Simulation summary

| formula | space group | case | observed | functional | remark | result |
|---|---|---|---|---|---|---|
| tetragonal PrAlSi | I4_1md | - | - | r²SCAN | only rough, in a semimetal | ratio of the second-greatest to the greatest of the three principal plasma energies 1 |
| rhombohedral BaNi2(AsO4)2 | R-3 | - | - | r2SCAN+U | - | density 5.26 g/cm³; energy above competing phases -30 meV/atom |
| cubic Ti2MoPb | Fm-3m | - | - | r²SCAN | - | volume 17.6 Å³/atom |
| orthorhombic Sm3AlS6 | Cmc2_1 | - | - | BEEF-vdW | - | volume 24.5 Å³/atom |
| orthorhombic Sm5Pt2Te2 | Cmce | - | - | r²SCAN | - | shear modulus 24 GPa; Young's modulus 65 GPa |
| hexagonal YCu4Zn | P-6m2 | - | - | r²SCAN | - | density 7.57 g/cm³; energy above competing phases 24 meV/atom; cohesive energy 3.75 eV/atom; states at Fermi level 0.56 per eV per atom |
| orthorhombic CdGeN2 | Pna2_1 | - | - | r²SCAN | - | computed least direct gap 1.46 eV |
| orthorhombic Gd2(CN2)NBr | Cmmm | (201) surface plane | - | r²SCAN | - | ionization energy 4.51 eV |
| orthorhombic ZrPdSb | Pnma | - | volume 19.17 Å³/atom (diffraction) | r²SCAN | - | volume 19.7 Å³/atom |
| PbGe2I6 | R-3m | - | - | HSE06 with spin-orbit coupling where it matters, averaged at 300 K | - | mean hole mass in HSE06 1.14 mₑ |
| Hg2ZnS3 | Cmc21 | - | - | an optimally tuned hybrid (PBE-based, with a spin-orbit correction) | - | computed excess of the least direct gap over the band gap, by the optimally tuned hybrid 0.00 eV |
| BaPtBi | P-6m2 | - | - | r2SCAN+rVV10 | - | bulk modulus 57 GPa |
| orthorhombic MgCd3S4 | Pmn2_1 | - | - | r2SCAN+rVV10 | - | density 4.17 g/cm³; energy above competing phases 13 meV/atom; cohesive energy 3.27 eV/atom |
| orthorhombic Sc6Fe2Al | Immm | - | - | r²SCAN | - | computed band gap 0.00 eV |
| Bi4ZnO9 | P2/c | - | - | DD-r2SCANH with spin-orbit coupling | - | excess of the least direct gap over the band gap by DD-r2SCANH 0.00 eV |
| Fe2Al3 | I4/mmm | - | - | Meep, on r2SCAN | - | wire-grid extinction ratio at 365 nm 33.0 dB; wire-grid transmittance at 365 nm 64 % |
| rhombohedral KYTe2 | R-3m | - | - | HSE06 | - | energy of formation -1.62 eV/atom |
| orthorhombic CuMnHfS4 | Imma | (011) surface plane | - | r²SCAN | - | work function 4.85 eV |
| LaCoSb2 | P4/nmm | (100) surface | - | r²SCAN | - | work function 3.69 eV |
| tetragonal Ag2CuSbSe4 | I-4 | - | - | r²SCAN | - | transmittance of daylight through a film 10 nm thick 58 %; plasmonic quality −ε1/ε2 at 633 nm 0.00; reflectance at 633 nm 25 %; contrast of the reflectance between polarisations at 633 nm 4 points; redness a* less yellowness b* 9.5 |
| hexagonal TbPt2Cu3 | P6/mmm | (20-21) surface plane | - | r²SCAN | - | work function 4.03 eV |
| Mg3V2O8 | Cmce | - | - | perturbation theory (r2SCAN) | - | electronic permittivity, as AMSET was given it 3.6 |
| AlB2-type ScB2 | - | - | - | time-dependent r2SCAN | - | main peak of electron energy loss by TDDFT 20.9 eV |
| BaZrN2 | P4/nmm | - | - | an optimally tuned hybrid (PBE-based) | - | tuned share of exact exchange at short range 14.8 %; spread of the Wannier function that it's tuned on 2.66 Å² |
| 4H-Ag | - | - | Ag (Fm-3m): plasma energy 9 eV | r²SCAN | - | resistivity at 300 K of a square wire 8 nm wide in r2SCAN, with any correction for spin-orbit coupling 9.6 μΩ cm; Drude lifetime of the electrons at 300 K 29.7 fs; phonon-limited resistivity at 77 K by Ziman's formula in r2SCAN, with any correction for spin-orbit coupling 0.38 μΩ cm; plasma energy in r2SCAN 9.17 eV; rise of the phonon-limited resistivity with temperature at 300 K in r2SCAN, with any correction for spin-orbit coupling 0.348 % per K; ratio of the highest to the lowest resistivity by direction in r2SCAN, with any correction for spin-orbit coupling 1.03 |
| tetragonal ZrSiO4 | I4_1/amd | - | thermal conductivity 5.1 W/(m K) (zircon, 298 K) | Boltzmann equation in r2SCAN | - | share of the lattice thermal conductivity that is tunnelling between modes at 300 K by the Boltzmann equation in r2SCAN 1.66 %; ratio of the best direction's lattice thermal conductivity to the worst's at 300 K by the Boltzmann equation in r2SCAN 1.20; lattice thermal conductivity in its worst direction at 300 K by the Boltzmann equation in r2SCAN 20.20 W/(m K); mean width of the phonons, as a share of their frequency, in r2SCAN at 300 K 0.9 %; mean lattice thermal conductivity at 300 K by the Boltzmann equation in r2SCAN 21.52 W/(m K) |
| monoclinic Mg7Ag2 | C2/m | - | - | r²SCAN | - | shear modulus 25 GPa; Young's modulus 64 GPa |
| tetragonal Fe5IrSi2 | P-4m2 | - | - | r2SCAN+DMFT at 600 K with a fixed double counting, paramagnetic, with an assumed rate for phonons | - | resistivity at 600 K by DMFT 156 μΩ cm; paramagnet's Seebeck coefficient at 600 K by DMFT -20 μV/K |
| sulvanite Cu3NbTe4 | P-43m | - | - | DD-RSH-CAM with spin-orbit coupling | - | computed excess of the least direct gap over the band gap by DD-RSH-CAM 0.59 eV |
| tellurantimony (Sb2Te3) | - | - | shear modulus 18 GPa (polycrystal, 300 K, resonant ultrasound), Young's modulus 45 GPa (polycrystal, 300 K, resonant ultrasound) | r2SCAN+rVV10 | - | shear modulus 20.2 GPa; Young's modulus 49.8 GPa |
| trigonal CaSb4Te7 | P-3m1 | start: r²SCAN | - | GW (G0W0@r2SCAN) | - | computed band gap 0.65 eV |
| tetragonal Li2SrSnTe4 | I-42m | - | - | HSE06 | - | energy of formation -0.99 eV/atom |